According to r2SCAN meta-GGA, a Si substitutional on Ga (4-fold site) in SrFeGa$_{4}$ (No. 51) (1/16 substitution) has a lattice constant a of 7.708 Å, a lattice constant b of 3.976 Å, a lattice constant c of 7.396 Å and a change in volume per atom of -0.884 %. At the r2SCAN+rVV10 level, WMoSTe$_{3}$ (No. 6) shows a lattice constant a of 6.276 Å, a lattice constant b of 3.370 Å and a lattice constant c of 13.90 Å. At the r2SCAN+D3(BJ) level, SnSSe (No. 6) shows a lattice constant a of 6.477 Å, a lattice constant b of 3.745 Å, a lattice constant c of 12.19 Å and a β of the conventional cell of 90.29 °. At the r2SCAN meta-GGA level, Hf$_{4}$Nb$_{2}$C$_{3}$N$_{3}$ (No. 10) shows a lattice constant a of 5.573 Å, a lattice constant b of 3.214 Å and a lattice constant c of 7.831 Å. According to HSE06 hybrid DFT, a Mg substitutional on Mn (site 2 of 2) in CaMn$_{2}$SnO$_{6}$ (No. 146) (1/8 substitution) has a lattice constant a of 5.248 Å, a lattice constant c of 14.48 Å, a mean distance from the doped site to its 6 nearest neighbours of 2.172 Å and a change in volume per atom of -0.917 %. At the r2SCAN meta-GGA level, Pd8AuSn6 (R-3) shows a lattice constant a of 7.815 Å and a lattice constant c of 16.43 Å. At the r2SCAN meta-GGA level, a Re substitutional on Nb in ferroelectric lithium metaniobate (1/8 substitution) shows a lattice constant a of 5.126 Å, a lattice constant c of 13.84 Å, a mean distance from the doped site to its 6 nearest neighbours of 1.962 Å and a change in volume per atom of -0.731 %. At the r2SCAN meta-GGA level, Ge substituting for Al in TaAl (I41/amd) (1 in 18) shows a lattice constant a of 3.926 Å, a lattice constant c of 8.631 Å, a mean distance from the doped site to its 12 nearest neighbours of 2.875 Å and a change in volume per atom of -0.119 %. At the r2SCAN meta-GGA level, Ba$_{2}$La$_{2}$CoTe$_{2}$O$_{12}$ (No. 148) shows a lattice constant a of 5.713 Å and a lattice constant c of 27.73 Å. As measured, Ba2La2CoTe2O12 (R-3) has a = 5.693 Å (295 K, powder X-ray diffraction). According to r2SCAN+rVV10, 1T-titanium disulphide (No. 164) has a lattice constant a of 3.410 Å and a lattice constant c of 5.740 Å. When it is measured, a = 3.412 Å (CdI2 type). According to DFT (PBEsol), Sm2Mo2C3 (C2/m) has a lattice constant a of 11.20 Å, a lattice constant b of 3.442 Å, a lattice constant c of 5.809 Å, a density of 8.136 g/cm³, a mean distance to the nearest neighbour of 2.173 Å and a β of the conventional cell of 105.4 °. At the r2SCAN meta-GGA level, ordered BaIn$_{2.5}$Ga$_{1.5}$ (No. 21) shows a lattice constant a of 6.828 Å, a lattice constant b of 6.837 Å and a lattice constant c of 11.64 Å.